Compound & Space group & System & Functional & Remark & Result & measured \\
\hline
O12ReW3 & #229 & - & DFT-PBEsol & - & lowest zone-center optical phonon frequency (negative if imaginary) -61.01 cm⁻¹ & - \\
LaAu6Si2 & P4/mmm & +1.6% biaxial strain in the (001) plane & DFT-r2SCAN & - & calculated band gap 0.0 eV & - \\
Ir3Rh & #139 & - & MACE-MPA-0 (machine-learned potential) & - & ΔE_f 0.0 eV/atom & - \\
NdPd2Sn2 & #139 & - & DFT-HSE06 & doubtful: the run may have ended in a false, metastable or unconverged electronic or spin state & magnetic moment 0.8 μB/atom & - \\
LaMn2NSi & #63 & - & MS1 & - & largest atomic spin magnetic moment 3.285 μB & - \\
Fe2YO & Imma & - & DFT-PBEsol & - & electronic density of states near the Fermi level (within about 0.2 eV) 0.565 states/eV per atom; near-E_F spin polarization -44.60 %; largest atomic spin magnetic moment 0.993 μB & - \\
CuMoNbTi & #47 & biaxial ε_∥ = +1.5%, (001) plane & DFT-PBEsol & - & electronic density of states near the Fermi level (within about 0.4 eV) 0.876 states/eV per atom; strain energy per atom 5.083 meV/atom; mean in-plane stress σ_∥ (positive = tensile) 3.712 GPa & - \\
AgCuSe4Y2 & #6 & biaxial ε_∥ = +1.2%, (001) plane & DFT-r2SCAN & - & average electron effective mass 0.72 mₑ & - \\
FeGaMnV & #131 & - & DFT-r2SCAN & doubtful: the cell isn't fully relaxed & magnetic moment 0.9 μB/atom & FeGaMnV (alloy, disordered L2_1-type Heusler, Fe/Mn mixed 50:50, Fm-3m): saturation moment per atom = 0.23 μB (5 K, isothermal magnetization) \\
Ge2MoTaTi2 & #26 & - & DFT-PBEsol & - & ΔE_f -0.6 eV/atom & - \\
MoTa & #12 & - & PET-OMAD-S (machine-learned potential) & - & ΔE_f -0.2 eV/atom & - \\
Ba2Pd2S3Se & #2 & - & DFT-r2SCAN & doubtful & direction-averaged hole mass m_h (harmonic mean) 1.316 mₑ & - \\
Al3InP3Sb & #25 & +2% [001] uniaxial strain & rSCAN & doubtful & direction-averaged hole mass m_h (harmonic mean) 0.385 mₑ & - \\
IrNb & #10 & - & SCAN & - & ΔE_f -0.7 eV/atom & - \\
CsVCl3 & P63/mmc & +0.5% biaxial strain in the (0001) plane & DFT-HSE06 & doubtful: the run may have ended in a false, metastable or unconverged electronic or spin state & magnetic moment 0.5 μB/atom & - \\
Ag2SiS3 & Cc & - & B1WC & - & calculated band gap 2.4 eV & - \\
Nb3Ru & Pm-3n & - & PET-MAD-S 1.6 (machine-learned potential) & - & average volume per atom 17 Å³/atom & - \\
sodium pyrosilicate & #12 & - & LDA+U & - & calculated band gap 2.4 eV & - \\
Ni5Pt7 & #25 & biaxial ε_∥ = +1%, (010) plane & HSE12 & - & calculated band gap 0.0 eV & - \\
CoMgTi2 & #216 & with the lattice vectors of Mn2CoMg & DFT-PBEsol & - & magnetic moment 0.3 μB/atom & - \\
Mg2MnS6Y2 & #12 & - & DFT-r2SCAN & - & magnetic moment 0.5 μB/atom & - \\
zinc tin arsenide & #8 & - & DFT-PBEsol & doubtful: it relaxed to a cell whose proportions differ from the given one's by over 8% & calculated band gap 0.0 eV & ZnSnAs2 (I-42d): band gap = 0.7 eV (polycrystal, thermal gap from Arrhenius slope of high-temperature conductivity) \\
1T-ZrSe2 & P-3m1 & at 0.5 GPa & DFT (LDA) & - & average volume per atom 23 Å³/atom & - \\
carbon ditelluride & #136 & pressure: 0.5 GPa & r2SCAN+D3(BJ) & - & B_0 9 GPa & - \\